Computed values

| compound | symmetry | method | V/N [Å3/atom] | observed |
|---|---|---|---|---|
| Rb2Mn3Te4 | Ibam | r²SCAN | 34.0 | - |
| dichromium carbide (Cr₂C) | P3̄1m, no. 162 | r²SCAN | 10.4 | - |
| gallium aluminum antimonide GaAl₃Sb₄ | P4̄3m, no. 215 | r2SCAN+rVV10 | 29.0 | - |
| scandium iron silicide Sc₃Fe₂Si₃ | Cmcm, no. 63 | GGA-PBEsol | 15.3 | - |
| intermetallic TiMnSn₄ | P6₂22, no. 180 | r²SCAN | 21.9 | - |
| Ca2P2Se6 | P21/c | r2SCAN+rVV10 | 24.7 | volume = 24.90 Å³/atom (diffraction) |
| manganese vanadium oxide MnVO₄ | Cmcm, no. 63 | r²SCAN | 11.6 | - |
| Y₅TeSe₄ | C2/m, no. 12 | r2SCAN+rVV10 | 24.6 | - |
| cadmium beryllium telluride Cd₃BeTe₄ | P4̄3m, no. 215 | HSE | 31.7 | - |
| hexagonal potassium hexafluoromanganate(IV) | - | HSE | 15.1 | - |
| scandium zirconium sulfide Sc₆ZrS₈ | Fm3̄m, no. 225 | r²SCAN | 18.6 | - |
| cesium indium telluride CsInTe₂ | I4/mcm, no. 140 | r²SCAN | 40.6 | CsInTe2 (C2/c): volume = 42.56 Å³/atom (293 K, diffraction) |
| intermetallic MgPd₂ | Cmcm, no. 63 | r2SCAN+rVV10 | 15.2 | - |
| CuHg2AlSe4 | I-4 | r²SCAN | 25.2 | - |
| Sr2ZnMoO6 | I4/m | r2SCAN+rVV10 | 12.3 | volume = 12.46 Å³/atom (diffraction) |
| Ge3SiO8 | P3221 | r2SCANh | 13.3 | - |
| yttrium oxyselenide (Y₂O₂Se) | P3̄m1, no. 164 | r²SCAN | 17.3 | - |
| silver tin telluride AgSnTe₂ | P4/mmm, no. 123 | r²SCAN | 28.1 | - |
| rock-salt ScBi | Fm-3m | r²SCAN | 27.2 | - |
| GeSbS | C2/m | rev-vdW-DF2 | 27.1 | - |
| Ag₂HgGeSe₃S | Cm, no. 8 | r2SCANh | 25.5 | - |
| lead tin selenide PbSnSe₂ | R3̄m, no. 166 | r²SCAN | 28.4 | - |
| Cd₂SiO₅ | Imm2, no. 44 | r²SCAN | 16.6 | - |
| CuCo4S8 | F-43m | r²SCAN | 15.8 | - |
| La₃SiN₄F | Pnma, no. 62 | r²SCAN | 14.7 | - |
| lithium niobium oxide LiNb₁₀O₁₈ | P2₁/c, no. 14 | r2SCANh | 12.2 | - |
| intermetallic Li₂Pd₃Pt | C2/m, no. 12 | r²SCAN | 14.2 | - |
| sodium indium chloride NaInCl₃ | R3, no. 146 | r2SCAN+rVV10 | 26.6 | - |
| Tb2Fe14Ga3C2 | C2/m | r²SCAN | 13.2 | - |
| intermetallic MgWIr₂ | Fm3̄m, no. 225 | r²SCAN | 15.1 | - |
| cadmium beryllium selenide CdBe₂Se₃ | Fdd2, no. 43 | r2SCAN+rVV10 | 20.3 | - |
| Cu₂ZnGeTeS₃ | Cm, no. 8 | HSE | 20.8 | - |